Calculated properties

Measurements on Cu2ZnSiS4 (Pc) find a = 6.134 Å (synchrotron powder X-ray diffraction, on the paper's own axes). Measurements on Cu2ZnSiS4 (orthorhombic, Pmn21) find a density of 3.94 g/cm³. wurtz-kesterite copper zinc silicon sulfide was studied in r²SCAN, where its lattice parameter a equals 6.112 angstrom, its lattice parameter b equals 6.369 angstrom, its lattice constant c equals 9.573 angstrom, its density equals 4.037 g cm⁻³, its mean NN distance equals 2.201 angstrom and its conventional-cell β equals 129.6 °.
Within rSCAN, tungsten aluminum oxide (WAlO4) (Cmmm) is found to have an electronic density of states near the Fermi level (within about 0.2 eV) of 0.162 states/eV per atom.
SrZnCdF6 (P312) (+1% biaxial strain in the (0001) plane) was studied in r²SCAN, where its ΔE vs. the undeformed cell equals 0.766 meV per atom and its average in-plane stress (tensile positive) equals 0.801 GPa.
YCuAu2 (P4/mmm) was studied in optB86b-vdW, where its V/N equals 18.9 Å3/atom.
Al1 B1 Ga2 Sb4 (P3m1) (-2% biaxial strain in the (0001) plane) was studied in PBEsol, where its electronic density of states near the Fermi level (within about 0.2 eV) equals 0.081 states/eV per atom, its ΔE vs. the undeformed cell equals 8.693 meV per atom and its average in-plane stress (tensile positive) equals -2.736 GPa.
Within LDA, F5 Si1 Te2 (C2/m) is found to have a V/N of 16.1 Å3/atom.
C1 Si6 Sn3 (Cm) was studied in r²SCAN, where its V/N equals 21.9 Å3/atom.
Ge2 Sb2 Sn1 Te6 (R3m) (at 6 GPa) was studied in r2SCAN+rVV10, where its V/N equals 27.0 Å3/atom.
the V-Ir-Al compound V6IrAl (Pm-3) was studied in AM05, where its electronic density of states near the Fermi level (within about 0.2 eV) equals 0.942 states/eV per atom.
magnesium cadmium sulfide (Mg2CdS3) (Cc) (on the lattice of Mg2ZnS3) was studied in HSE06, where its calculated VBM–CBM gap equals 3.94 eV.
aluminum indium gold oxide (AlIn2AuO6) (P-1) was studied in HSE06, where its ΔHf equals -1.49 eV/atom.
the Ba-Ag-Ga compound Ba2AgGa (R3m) was studied in HSE06 (remark: doubtful), where its avg. Fermi velocity vF equals 3.744 10⁵ m/s.